DFT results

Gd$_7$Rh$_{17}$(211) surface in P$\bar{4}$3m by r²SCAN → surface energy per unit area 1.86 J m⁻²
Ba2Th2SbAs3 in R-3m by HSE06 → theoretical minimum direct energy gap 0.44 eV, theoretical electronic band gap E$_g$ with SOC included 0.25 eV
α-BMo by r²SCAN → bulk modulus B 326 GPa; vs experiment: bulk modulus = 311 GPa (powder, angle-dispersive X-ray diffraction in a diamond anvil cell)
O$_{12}$Pd$_3$SrTi$_4$ in Im$\bar{3}$ by HSE06 → theoretical minimum direct energy gap 2.08 eV, theoretical electronic band gap E$_g$ with SOC included 2.06 eV, calculated density 6.21 g cm⁻³, energy above the lowest-energy combination of other phases 101 meV per atom